orthorhombic PtCuAl [No. 44]; PET-OMat-S (machine-learned potential); K_0: 164 GPa
Pt3CoAl4 [R3]; PET-OMat-S (machine-learned potential); K_0: 175 GPa
Fe6CoNi [Amm2]; PET-OMat-S (machine-learned potential); K_0: 163 GPa
orthorhombic titanium orthosilicate [No. 65]; r2SCAN; K_0: 269 GPa
tetragonal ordered Ga0.8Al0.2Sb [No. 119]; PBE; K_0: 45 GPa
tetragonal ordered In0.5Ga0.5Te [No. 123]; PW91; K_0: 44 GPa
NbN [Fm-3m]; PBE; K_0: 311 GPa [observed: bulk modulus = 348 GPa]
rhombohedral Ga7P4As2Sb [No. 160]; PET-OMAD-S+D3(BJ) (machine-learned potential); K_0: 74 GPa
GaAl3P2Sb2 [P-4m2]; PBE; K_0: 63 GPa
hexagonal KZn4AsO3 [No. 187]; MACE-MPA-0 (machine-learned potential); K_0: 60 GPa
trigonal YScAlN3 [No. 156]; PET-OMat-S (machine-learned potential); K_0: 186 GPa
orthorhombic Ni5Si3 [No. 65]; PBE; K_0: 202 GPa
rocksalt scandium(III) nitride; PBE; K_0: 197 GPa [observed: bulk modulus = 221 GPa (powder, synchrotron XRD in a diamond anvil cell to 53.9 GPa)]
Ti5Mo2C3N4 [Cm]; MACE-MPA-0 (machine-learned potential); K_0: 299 GPa
cubic hafnium(IV) carbide [No. 225], lattice fixed to that of TaC; PBE; K_0: 366 GPa [observed: unstrained HfC (Fm-3m): bulk modulus = 242 GPa (room-temperature experiment of Brown et al. 1966)]
trigonal YScAl2O6 [No. 164]; MACE-MPA-0+D3(BJ) (machine-learned potential); K_0: 181 GPa